Calculated properties

Crystal & Space group & Case & Functional & Volume [Å³/atom] & experiment \\
\hline
Mg$_{2}$TiGeO$_{6}$ & No. 38 & m/n superlattice, m = 2, n = 2 & DFT-PBEsol & 9.4 & - \\
ordered Al$_{0.5}$In$_{0.5}$B$_{2}$ & No. 47 & m/n superlattice, m = 1, n = 1 & PBEsol+SOC & 10.0 & - \\
Cr2Co2SiGe & P-3m1 & 2 + 2 superlattice & PET-OMat-S (machine-learned potential) & 11.8 & - \\
CrW$_{3}$ & No. 71 & - & DFT-r2SCAN & 14.9 & - \\
Pd$_{3}$CuAgSb & No. 47 & m/n superlattice, m = 1, n = 1 & DFT-PBEsol & 15.4 & - \\
rutile germanium dioxide & - & - & DFT-PBEsol & 9.5 & volume 9.22 Å³/atom (diffraction) \\
Zr$_{3}$SiB & No. 63 & - & DFT-r2SCAN & 18.1 & - \\
Cs$_{2}$BiSbS$_{4}$ & No. 160 & m/n superlattice, m = 2, n = 2 & DFT-HSE06 & 29.9 & - \\
MgGeAs$_{2}$ (magnesium germanium arsenide) & No. 122 & - & SG4 & 24.5 & - \\
HfZrTeSe & No. 6 & m/n superlattice, m = 1, n = 1 & DFT-r2SCAN & 22.5 & - \\
Sr$_{2}$AlInSn$_{3}$ & No. 12 & m/n superlattice, m = 2, n = 2 & DFT-r2SCAN & 29.1 & - \\
ordered Mo$_{0.5}$W$_{0.5}$N & No. 187 & m/n superlattice, m = 1, n = 1 & DFT-PBEsol & 10.0 & - \\